Crystal; Symmetry; System; Functional; Remark; Calculated electronic band gap [eV]; observed
cubic InW3; Fm-3m; -; DFT-r2SCAN; -; 0.0; -
cubic perovskite cesium magnesium fluoride; -; -; DFT (LDA); -; 7.1; -
cubic barium titanate; -; -; DFT-PBE; -; 1.8; band gap = 3.41 eV (thermal gap from high-temperature equilibrium conductivity (above 600 C), conductivity minimum vs PO2)
tetragonal BaSrZr2O6; P4/mmm; uniaxial strain ε = +0.8% along [100]; DFT-PBE; -; 3.2; -
tetragonal HgInGaTe4; I-4; (001)-plane biaxial strain: +2.25%; HSE06@PBE; -; 1.1; -
Ti8Al2C3N3; P-3m1; -; PW91; -; 0.0; -
orthorhombic Ga2AlN3; Immm; uniaxial strain ε = +0.5% along [001]; HSE06@PBE; -; 2.5; Ga2AlN3 (alloy, P63mc): band gap = 4.09 eV (film, photoluminescence peak)
hexagonal ZrSiC2; P63mc; -; GW (G0W0@PBE); -; 1.1; -
tetragonal MgPbO2; P4/nmm; uniaxial strain ε = -0.8% along [001]; HSE06@PBE; -; 2.8; -
tetragonal RbBr2Cl; P4/mmm; same cell size and shape as CsBr2Cl; HSE06@PBE; doubtful: the step to a band edge, which was taken from another method's bands, may not hold here; 2.9; -
monoclinic CdSn2O3; C2/m; uniaxially strained by +2.4% along [010], zero transverse strain; DFT-PBE; -; 1.0; -
HfSn3O8; P2/m; -; DFT-PBE; -; 1.5; -
tetragonal YTaO4 (yttrium tantalate); P-4m2; -; GW (G0W0@PBE); -; 3.7; YTaO4 (P2/c): optical gap = 5.1 eV (at an unstated temperature, from absorption and luminescence, on a powder)
trigonal AgSb2GaSe5; P3m1; -; r2SCAN+rVV10; -; 0.0; -
cubic Ba2LuNbO6; Fm-3m; -; HSEsol; -; 4.3; -
trigonal Ti3Mo3Al2C4; P3m1; at 2.5 GPa; LAK; -; 0.0; -
monoclinic CoNiSi2; P21; uniaxially strained by +2% along [001], zero transverse strain; DFT (LDA); -; 0.0; -
tetragonal AlBN2; P-4m2; (100)-plane biaxial strain: +1%; GW (G0W0@PBE); -; 4.4; -
trigonal SnPtSe4; P-3m1; uniaxial strain ε = +1.5% along [11-20]; PBE+D3(BJ); -; 0.0; -
cubic AuAgSc2; Fm-3m; -; DFT-PBEsol; -; 0.0; -
monoclinic silver telluride; -; (010)-plane biaxial strain: -1.5%; DFT-PBEsol; -; 0.0; unstrained Ag2Te (P21/c): band gap = 0.06 eV
PbZnSSe; Amm2; on the lattice of PbSnSSe; rev-vdW-DF2; doubtful: the gap is so narrow that the bands may be crossed or inverted; 0.1; -
orthorhombic BC2N; Pmm2; uniaxially strained by +4.5% along [010], zero transverse strain; HSE06@PBE; -; 2.5; unstrained BC2N (phase not stated): band gap = 2.0 eV
tetragonal ordered Hf0.5Zr0.5O2; P-4m2; [110]–[001] shear strain: +1.12%; GW (G0W0@PBEsol); -; 6.0; -
monoclinic In8Te3Se3S2; Pm; under biaxial strain of +2% in the (001) plane, other dimensions fixed; PBE+D3(BJ); doubtful: the gap is so narrow that the bands may be crossed or inverted; 0.1; -
w-BN; P63mc; -; GW (G0W0@PBE); -; 6.9; BN (hexagonal, P63/mmc): band gap = 6.4 eV (approximate)
BiGe2SbS5; -; 2D slab, in-plane strain: +1.5%, biaxial; HSEsol; -; 0.9; -
rhombohedral ordered Ge0.25Si0.75; R3m; at 1 GPa; HSE06@PBE; -; 1.1; -
Sn5S9Se; -; sheet, +1% biaxial strain in its plane; HSE06@PBE; -; 2.0; -
La2S3; Pnma; -; DFT-r2SCAN; -; 1.2; La2S3 (phase not stated): band gap = 2.91 eV
dolomite-type CdMgC2O6; R-3; -; PBE0@PBE; -; 6.5; -
tetragonal Al3PAs2; I-4m2; -; PBE0; -; 2.8; -